Simulation summary

[PBE+D3(BJ)] hafnium zirconium vanadium selenide (Hf₂ZrVSe₈) (P3̄m1), biaxial ε_∥ = +2%, (0001) plane: strain normal to the (0001) plane = -1.027 %
[PBEsol] tetragonal BaTiO3 (P4mm), at 8 GPa: volume = 12 Å³/atom; vs experiment: BaTiO3 (P4mm) at ambient pressure: volume 12.81 Å³/atom (298 K, diffraction)